Calculated properties

## MoMn3B4 in Pmm2
DFT-r2SCAN results
maximum local moment m_max: 2.54 Bohr magnetons
μ_0M_s: 1.13 T
absolute value of the spin polarization at E_F: 7 %
energy of the lowest non-ferromagnetic order relative to the ferromagnetic state: 8 meV per magnetic atom

## brownmillerite-type Sr2MnGaO5
DFT-r2SCAN results
maximum local moment m_max: 3.15 Bohr magnetons
μ_0M_s: 0.00 T
energy of the lowest non-ferromagnetic order relative to the ferromagnetic state: -52 meV per magnetic atom
measured: ordered moment 3.16 μB (for Mn, neutron powder diffraction)

## ZnMnF6 in R-3
r2SCAN+U results
maximum local moment m_max: 2.51 Bohr magnetons
μ_0M_s: 0.37 T
energy of the lowest non-ferromagnetic order relative to the ferromagnetic state: 1 meV per magnetic atom
measured: saturation moment per atom 0.359 μB (LiSbF6 type, 4.2 K, magnetization vs 1/H)

## FeSb2O4 in P4_2/mbc
r2SCAN+U results
maximum local moment m_max: 3.47 Bohr magnetons
μ_0M_s: 0.00 T
energy of the lowest non-ferromagnetic order relative to the ferromagnetic state: -16 meV per magnetic atom
measured: ordered moment 3.8 μB (for Fe, 4.2 K, neutron powder diffraction)

## Fe5B2 in C2/c
r2SCAN+rVV10 results
maximum local moment m_max: 2.54 Bohr magnetons
μ_0M_s: 1.98 T
absolute value of the spin polarization at E_F: 33 %
energy of the lowest non-ferromagnetic order relative to the ferromagnetic state: 159 meV per magnetic atom

## MgFeCrO4 in Imma
DFT-r2SCAN results
maximum local moment m_max: 3.92 Bohr magnetons
μ_0M_s: 0.32 T
energy of the lowest non-ferromagnetic order relative to the ferromagnetic state: -63 meV per magnetic atom

## gadolinium tritelluride in Cmcm
DFT-r2SCAN results
maximum local moment m_max: 7.07 Bohr magnetons
μ_0M_s: 0.00 T
absolute value of the spin polarization at E_F: 0.00 %

## SrRuO4 in I4_1/a
r2SCAN+U results
maximum local moment m_max: 0.81 Bohr magnetons
μ_0M_s: 0.00 T
energy of the lowest non-ferromagnetic order relative to the ferromagnetic state: -6 meV per magnetic atom

## O3-sodium chromite
r2SCAN+U results
maximum local moment m_max: 2.45 Bohr magnetons
μ_0M_s: 0.00 T
energy of the lowest non-ferromagnetic order relative to the ferromagnetic state: -19 meV per magnetic atom

## Sc3ZnGa3 in C2/m
DFT-r2SCAN results
maximum local moment m_max: 0.13 Bohr magnetons
μ_0M_s: 0.05 T
absolute value of the spin polarization at E_F: 16 %
energy of the lowest non-ferromagnetic order relative to the ferromagnetic state: 4 meV per magnetic atom

## ThFe2Ge2 in I4/mmm
DFT-r2SCAN results
maximum local moment m_max: 2.62 Bohr magnetons
μ_0M_s: 0.00 T
absolute value of the spin polarization at E_F: 0.00 %
energy of the lowest non-ferromagnetic order relative to the ferromagnetic state: -11 meV per magnetic atom

## K3LiIrO4 in C2/c
DFT-r2SCAN results
maximum local moment m_max: 1.18 Bohr magnetons
μ_0M_s: 0.00 T
energy of the lowest non-ferromagnetic order relative to the ferromagnetic state: -5 meV per magnetic atom